DFT results

According to SevenNet-0 (machine-learned potential), TiV₂CN₂ (space group P-6m2, no. 187) has a stiffness matrix element C44 of 4.11 GPa, a Poisson's ratio νH in the Hill approximation of 0.421, an aggregate compressional wave velocity VP of 7.574 km s⁻¹, a vt (polycrystal) of 2.792 km s⁻¹ and a Debye temperature derived from elastic moduli of 446.2 K.
At the revPBE level, HfScN2 (space group P4/mmm) (1 + 1 superlattice) shows a density of states within about 0.4 eV of the Fermi energy of 0.208 states/eV per atom.
According to vdW-DF-C09, Ag3Al (space group Fm-3m) has a density of states within about 0.2 eV of the Fermi energy of 0.261 states/eV per atom and a ⟨vF⟩ of 13.54 10⁵ m/s.
At the DFT (PBEsol) level, NaLi₃I₄ (space group Pm-3m, no. 221) shows a vt (polycrystal) of 1.761 km s⁻¹ and a Debye temperature derived from elastic moduli of 192.2 K.
According to r2SCAN meta-GGA, NbWGe₄ (space group P4/mmm, no. 123) has a mean atomic volume of 15.6 Å³ per atom.
According to DFT (PBE), zinc-blende BP (space group F-43m) (at 10 GPa) has a calculated bandgap energy of 1.18 eV. As measured, BP (F-43m) at ambient pressure has a band gap of 2.0 eV (298 K).
At the PET-OMat-S (machine-learned potential) level, K2NiF4-type Ba₂ZrO₄ shows a mean atomic volume of 17.4 Å³ per atom. Measurements on it find a volume of 17.16 Å³/atom (diffraction).
At the PET-OMAD-S (machine-learned potential) level, MgGeS₃ (space group R-3, no. 148) shows a G_VRH of 32.25 GPa, an aggregate Young's modulus Y (VRH) of 84.69 GPa, a stiffness matrix element C11 of 131.8 GPa, a stiffness matrix element C12 of 61.20 GPa, a stiffness matrix element C13 of 46.38 GPa and a stiffness matrix element C33 of 113.0 GPa.